Calculated properties

We ran r²SCAN on V12Cu3Ga4AlN4 (R3) and found that its magnetic moment is 0.00 μB/atom. We ran r²SCANh on V2MoO6 (P42/mnm) and found that its ΔEf is -2.50 eV/atom. When SrCuMn2O5 (P2/c) is calculated with r²SCAN+U, the ΔEf is -2.04 eV/atom. We ran r²SCAN on Cu2TaO3 (P2) and found that its ΔEf is -1.89 eV/atom. We ran r²SCAN+U on Mn2FeSbO6 (R3) and found that its ΔEf is -1.87 eV/atom. We ran diffusion Monte Carlo on cohesion (with LDA's fixed nodes, against r²SCAN+rVV10) on Cs2KMg3P3 (P4/nmm) and found that its ΔE_coh (DMC − DFT) is -0.12 eV/atom. We ran r²SCANh on BaIn2O4 (P2_1/c) and found that its ΔEf is -2.15 eV/atom. We ran r²SCAN+rVV10 on Au2SbSe3 (C2/m) and found that its ρ_calc is 8.30 g/cm3, its decomposition energy (negative if stable) is 60 meV per atom and its cohesive energy Ec is 3.19 eV/atom. When Sr6BiFe(BO3)6 (R-3) is calculated with r²SCAN+U, the atomic volume is 12.6 A^3/atom. We ran r²SCAN on a fluorite-type AuGa2(111) slab and found that its surface energy per unit area is 0.75 J/m^2. When Pd8Ag9Ga15 (C2/m) (non-spin-polarized) is calculated with r²SCAN, the ΔEf is -0.32 eV/atom. In the lab, BaMo2(P2O7)2 (C2/c) shows a volume of 13.07 Å³/atom (diffraction). When BaMo2(P2O7)2 (C2/c) is calculated with r²SCAN+U, the atomic volume is 13.3 A^3/atom. We ran r²SCAN on SrLa2CuO5 (P4/mmm) and found that its maximum magnetic moment on an individual atom is 0.51 μ_B, its saturation magnetization is 0.00 T and its energy advantage of parallel spin alignment over the best alternative arrangement is -91 meV per magnetic atom. When BiNi2TiO6 (P2_12_12_1) is calculated with r²SCAN+U+rVV10, the ΔEf is -1.80 eV/atom. When W2SiO6 (P2_1) is calculated with r²SCAN, the ΔEf is -2.30 eV/atom. We ran GGA-PBEsol on Fe15Ni17 (R-3m) and found that its calculated band-gap energy is 0.00 eV. We ran LDA on Ti2W5Fe6 (R-3m) and found that its B0 is 294 GPa. We ran r²SCAN on ScGaN2 (P3m1) and found that its ρ_calc is 5.20 g/cm3, its decomposition energy (negative if stable) is 34 meV per atom, its cohesive energy Ec is 5.49 eV/atom and its density of states at the Fermi level is 0.06 per eV per atom. We ran r²SCAN on Ti3CrC (P2_1/m) and found that its ρ_calc is 4.92 g/cm3, its cohesive energy Ec is 5.43 eV/atom and its density of states at the Fermi level is 0.636 per eV per atom. We ran r²SCAN on Hf9Zr5Ge2O32 (P-42m) and found that its shear modulus is 76 GPa and its elastic modulus is 203 GPa. We ran r²SCAN+U on KSr2Ni2O6 (I4/mmm) and found that its ρ_calc is 4.74 g/cm3, its decomposition energy (negative if stable) is 129 meV per atom and its density of states at the Fermi level is 0.43 per eV per atom. When ScHf(CN2)2N (P6_3/mmc) is calculated with r²SCAN+rVV10, the magnetic moment is 0.00 μB/atom. We ran r²SCAN on Co2Ni (Cmcm) and found that its magnetic moment is 1.44 μB/atom. When Mn2Rh2H (Cmce) is calculated with r²SCAN, the B0 is 164 GPa.